DFT results

Crystal & Symmetry & Case & Method & Remark & Result & expt. \\
\hline
WPtPd & Imm2 & -3.6% equibiaxial strain in (001) & DFT (PBEsol) & - & density of states within about 0.2 eV of the Fermi level 0.531 states/eV per atom; mean Fermi velocity 5.279 10⁵ m/s; energy relative to the unstrained cell 74.76 meV/atom; mean in-plane stress, positive in tension -23.43 GPa & - \\
CuNi$_{3}$ & Pm$\bar{3}$m & - & DFT (LDA) & - & calculated band gap 0.00 eV & - \\
BaSrTi2O6 & P4/mmm & +2.4% biaxial strain in the (100) plane & DFT (PBEsol) & - & energy relative to the unstrained cell 14.35 meV/atom; mean in-plane stress, positive in tension 7.775 GPa & - \\
Hf$_{3}$NbO$_{8}$ & Pm$\bar{3}$m & +3% equibiaxial strain in (001) & DFT (PBEsol) & doubtful: the average over energy may be far from the value at the Fermi level itself, and can even change the other way & density of states within about 0.4 eV of the Fermi level 0.327 states/eV per atom & - \\
Si2CGe & Cm & - & DFT (PBEsol) & - & density of states within about 0.2 eV of the Fermi level 0.126 states/eV per atom & - \\
PdAg4Cd2In & R-3m & - & DFT (LDA) & - & density of states within about 0.2 eV of the Fermi level 0.295 states/eV per atom & - \\
galena (lead sulfide) & - & - & GW (G0W0@PBE) & - & calculated band gap 0.71 eV & band gap = 0.41 eV (powder, diffuse reflectance) \\
Ge$_{3}$Si$_{2}$C & I$\bar{4}$m2 & - & DFT (LDA) & - & bulk modulus 103 GPa & - \\
YCu$_{3}$Te$_{3}$ & R$\bar{3}$ & - & hybrid DFT (HSE06) & - & calculated band gap 1.21 eV & YCu3Te3 (trigonal, P-3): band gap = 0.72 eV (thermal gap from conductivity) \\
LaCoSi$_{2}$O$_{7}$ & Cmme & - & PBE+U & - & volume 11.6 Å³ per atom & - \\
silver thiophosphate & I$\bar{4}$2m & - & BLYP+D3(BJ) & without LO-TO splitting & top optical phonon 472 cm⁻¹ & - \\
TaNbW$_{2}$S$_{8}$ & P1 & -1% equibiaxial strain in (100) & PBE+D3(BJ) & doubtful: it relaxed to a cell whose proportions differ from the given one's by over 8% & calculated band gap 0.00 eV & - \\
Sb2Te3 & - & sheet & DFT (PBEsol) & - & electron affinity 4.26 eV & - \\
HfSiC2 & P63mc & - & DFT (PBEsol) & - & hole mass (harmonic mean over directions) 1.268 m_e & - \\
alumina & R$\bar{3}$ & +2% uniaxial deformation along [0001] & rigid-ion Morse (force field) & - & energy relative to the unstrained cell 3.476 meV/atom; uniaxial stress, positive in tension 6.425 GPa & - \\
ScHfCo$_{4}$ & F$\bar{4}$3m & - & SevenNet-0 (machine-learned potential) & - & bulk modulus 153 GPa & - \\
Fe$_{3}$AlB & Pm$\bar{3}$m & - & MS2 & doubtful & volume 10.8 Å³ per atom & - \\
titanium disulfide & P6$_{3}$/mmc & ε = -1.5% along [0001], all other strain components zero & rVV10 & - & mean distance to the nearest neighbour 2.461 Å; shortest distance from Ti to its first shell of neighbours 2.461 Å; longest distance from Ti to its first shell of neighbours 2.461 Å & - \\
magnesium selenate & Cmcm & -1.5% equibiaxial strain in (001) & DFT (PBE) & - & volume 12.5 Å³ per atom & - \\
CrSbS3 & - & sheet, -2.4% biaxial strain in its plane & DFT (LDA) & - & density of states within about 0.2 eV of the Fermi level 0.451 states/eV per atom; spin polarisation near the Fermi level 48.45 %; largest spin moment on one atom 2.361 μB & - \\
V$_{3}$O$_{5}$F & Pc & - & PBE+U & - & volume 10.8 Å³ per atom & - \\
Sr$_{2}$TiSnO$_{6}$ & P4mm & - & DFT (LDA) & - & calculated smallest direct gap 3.289 eV & - \\
Na$_{2}$TaNbO$_{6}$ & P4/mmm & - & MACE-MPA-0 (machine-learned potential) & - & shear modulus (Hill average) 99.61 GPa; Young's modulus (Hill average) 252.8 GPa; energy relative to the P4mm structure 4.51 meV/atom & - \\
wurtzite aluminum antimonide & P6$_{3}$mc & +2.25% equibiaxial strain in (0001) & DFT (LDA) & - & mean electron mass 0.14 electron masses & unstrained AlSb (F-43m): electron mass = 0.3 m_e (approximate) \\